Calculated properties

With optB86b-vdW, we obtain for ScPt2Zn (space group I4/mmm) (-2.25% uniaxial strain along [100]) an electronic DOS in a window of about ±0.2 eV centered on the Fermi energy of 0.301 states/eV per atom and a mean magnitude of the group velocity on the Fermi surface of 7.205 10⁵ m/s.
Calculations on In2Al4P3Bi3 (space group P3m1) with DFT (PBEsol) yield an electronic DOS in a window of about ±0.4 eV centered on the Fermi energy of 0.173 states/eV per atom.
Calculations on YMn₂Zn (space group R3m) with PBEsol+SOC yield an electronic DOS in a window of about ±0.2 eV centered on the Fermi energy of 0.823 states/eV per atom and a maximum spin magnetic moment on a single atom of 0.009 μ_B.
With r2SCAN meta-GGA, we obtain for Sc2S2Se (space group Immm) a first-shell Sc bond distance (max.) of 2.701 Å.
With r2SCAN meta-GGA, we obtain for NaYAs₂O₇ (space group C2) (-2% uniaxial strain along [100]) a V/N of 14.3 A^3/atom.
With AM05, we obtain for ScSeF (space group P63/mmc) a softest optical mode frequency at q = 0 (negative if unstable) of 95.98 cm^-1.
With SCAN, we obtain for CrRu₂Ga (space group Fm-3m) an electronic DOS in a window of about ±0.2 eV centered on the Fermi energy of 1.036 states/eV per atom, a mean magnitude of the group velocity on the Fermi surface of 1.926 10⁵ m/s, a spin polarization near E_F of 77.72 % and a maximum spin magnetic moment on a single atom of 1.782 μ_B.
With HSE06 hybrid DFT, we obtain for LiTiPdTl (space group F-43m) (on the lattice of LiTiPdAl) a calculated E_g (direct) of 1.598 eV.
With HSE06+BSE, we obtain for BaAcGaO₄ (space group I4mm) a n(589 nm) with excitonic effects of 2.209.
With DFT (PBEsol), we obtain for MgZnGeSe₄ (space group I-4) a Debye temperature from elastic wave velocities of 238.6 K.
With DFT (PBEsol), we obtain for MgBeZn₄Te₆ (space group P3m1) a directionally averaged hole effective mass (harmonic mean) of 0.263 mₑ, an arithmetic mean of the Voigt and Reuss shear moduli of 22.00 GPa, a VRH-averaged elastic modulus E of 57.34 GPa, an elastic stiffness c11 of 82.11 GPa and an elastic stiffness c12 of 32.87 GPa.
Calculations on GaAl₄P₅ (space group I-4) (+1% biaxial strain in the (110) plane) with DFT (PBEsol) yield a calculated energy band gap of 1.36 eV.
Calculations on CdScS₂ (space group R-3m) with AM05 yield an electronic DOS in a window of about ±0.2 eV centered on the Fermi energy of 0.649 states/eV per atom and a mean magnitude of the group velocity on the Fermi surface of 3.206 10⁵ m/s.
Calculations on NbMoSi₄ (space group C2/m) with PET-OMAD-S (machine-learned potential) (remark: without LO-TO splitting) yield a maximum zone-center phonon frequency (no LO-TO splitting) of 376 cm^-1.
Calculations on ZnCuAl (space group Ama2) (on the lattice of AuCuAl) with HSE06 hybrid DFT yield a calculated energy band gap of 0.00 eV.
With TM, we obtain for RhPt (space group Pm-3m) an electronic DOS in a window of about ±0.2 eV centered on the Fermi energy of 1.528 states/eV per atom, a mean magnitude of the group velocity on the Fermi surface of 3.697 10⁵ m/s, an orientationally averaged unscreened plasma frequency of 7.864 eV and a ⟨ρλ⟩ (orientational average) of 4.770 10⁻¹⁶ Ω m².
With HSEsol, we obtain for TiV₄W (space group F-43m) (-2% biaxial strain in the (001) plane) a calculated energy band gap of 0.00 eV.
Calculations on ZrGe (zirconium monogermanide) (space group Cmcm) with HSE06 hybrid DFT (remark: doubtful) yield a mean magnitude of the group velocity on the Fermi surface of 4.637 10⁵ m/s.
Calculations on MgP₂ (space group Pna2₁) with DFT (PBEsol) yield an E_form of -0.36 eV/atom.
Calculations on PbNb₂O₆ (lead niobate) (space group C2/m) with HSE06 hybrid DFT yield a calculated E_g (direct) of 4.174 eV, an arithmetic mean of the Voigt and Reuss shear moduli of 45.94 GPa, a VRH-averaged elastic modulus E of 119.1 GPa, a Poisson's ratio (Hill) of 0.296, a longitudinal wave velocity of the polycrystalline aggregate of 5.112 km s⁻¹ and an isotropic aggregate V_S of 2.751 km s⁻¹. In the lab, PbNb2O6 (Amm2) shows a Young's modulus of 62 GPa (298 K, poled ceramic) and a longitudinal speed of sound of 2.75 km/s (ceramic, thickness direction of transducer element).
With r2SCAN meta-GGA, we obtain for chalcostibite copper antimony disulphide (space group Pnma) (+3% uniaxial strain along [100]) a V/N of 21.4 A^3/atom. Experimentally, unstrained CuSbS2 (Pnma) has a volume of 20.69 Å³/atom (diffraction).
With DFT (PBEsol), we obtain for BaB₂PbO₆ (space group R-3) (+3% biaxial strain in the (10-10) plane) a static k value of 13.8.
With DFT (PBEsol), we obtain for Y₃Lu₃Ru₄In₂ (space group I4/mmm) a bulk modulus of 98 GPa.
Calculations on Na₂LiPSe₄ (space group I-4) with PET-OMat-S (machine-learned potential) (remark: doubtful: the cell is unstable against strain in DFT) yield an arithmetic mean of the Voigt and Reuss shear moduli of 7.93 GPa, a VRH-averaged elastic modulus E of 21.30 GPa, an elastic stiffness c11 of 42.49 GPa, an elastic stiffness c12 of 14.08 GPa, an elastic stiffness c13 of 18.54 GPa and an elastic stiffness c33 of 23.19 GPa.
With DFT (PBEsol), we obtain for Ag₄HF₃ (space group Pm-3m) a softest optical mode frequency at q = 0 (negative if unstable) of -265.7 cm^-1 and a birefringence n_∥ − n_⊥ relative to the optic axis of 0.000.
Calculations on beta-indium(II) selenide (+1% uniaxial strain along [1-100]) with r2SCAN+D3(BJ)-ATM yield a strain energy E_s of 0.555 meV/atom and a σ (uniaxial, tension positive) of 0.595 GPa.
Calculations on Y₄Pt₃Pd (space group P4/mmm) with r2SCAN+SOC yield a V/N of 21.1 A^3/atom.
Calculations on Fe₂Pd₄CuPt (space group Cmmm) (at 4 GPa) with MACE-MPA-0 (machine-learned potential) (remark: without LO-TO splitting) yield a maximum zone-center phonon frequency (no LO-TO splitting) of 244 cm^-1.
Calculations on FrLiZnTeSe (space group C222₁) with PET-MAD-S 1.6+D3(BJ) (machine-learned potential) yield an E_form of -1.12 eV/atom.
Calculations on TaFeAuAl (space group F-43m) with DFT (PBEsol) (remark: not the ground state) yield a V/N of 15.0 A^3/atom.
Calculations on CaAgSbO₄ (space group I-4) with HSE06 hybrid DFT yield a V/N of 20.1 A^3/atom.
Calculations on Sr2Na2AsPO8 (space group Amm2) with HSE06+BSE yield a binding energy of the lowest Q = 0 exciton of 1.381 eV, a lowest dipole-allowed exciton energy of 4.413 eV and a n(589 nm) with excitonic effects of 1.714.